Task: estimate the mBEEF result for shandite-type Ni3In2Se2 (-2.25% biaxial strain in the (11-20) plane).
Answer: electronic DOS in a window of about ±0.2 eV centered on the Fermi energy 0.459 states/eV per atom

Q: What does PET-MAD-S 1.6 (machine-learned potential) give for V2Al in Fmmm?
A: The volume is 13.9 Å³/atom.

Q: What does SG4 give for MgPd2Ga in Cmcm?
A: The volume is 14.8 Å³/atom.

Q: What does HSE12s give for Y2CrN in R-3m?
A: The bulk modulus is 67 GPa.

Q: What does PBEsol+D3(BJ) give for CdZnSnSe4 in I-4 (-1% biaxial strain in the (001) plane)?
A: The volume is 24.9 Å³/atom.

Task: estimate the HSE06 result for Sc4Fe3Ru in Im-3m (remark: doubtful: the cell isn't fully relaxed).
Answer: volume 17.2 Å³/atom

Task: estimate the HSE06 result for MgZnO2 in P63mc (at 9 GPa).
Answer: calculated band gap 3.61 eV
When MgZnO2 (alloy, P63mc) is measured, the band gap is 4.5 eV (film).

Q: What does r2SCAN give for Mg2PdAg in P4/mmm (remark: doubtful)?
A: The mean Fermi velocity ⟨vF⟩ is 9.545 10⁵ m/s.

Task: estimate the PBEsol result for TaCo2Ga in Fm-3m (-1.2% biaxial strain in the (001) plane).
Answer: volume 12.6 Å³/atom
Experiment gives unstrained TaCo2Ga (Fm-3m) a volume of 12.99 Å³/atom (diffraction).

Task: estimate the r2SCAN result for ScZrCoZn in P4mm (+4.5% shear strain between [001] and [100]) (remark: doubtful: two programs disagree under PBEsol).
Answer: magnetization M 0.20 μB/atom

Q: What does r2SCAN give for InB4N5 in I-4m2?
A: The ΔEf is -0.69 eV per atom.

Q: What does LDA give for chalcopyrite AgFeSe2 (remark: doubtful: the gap is so narrow that the bands may be crossed or inverted)?
A: The calculated smallest valence-to-conduction band gap at the same k-point is 0.418 eV.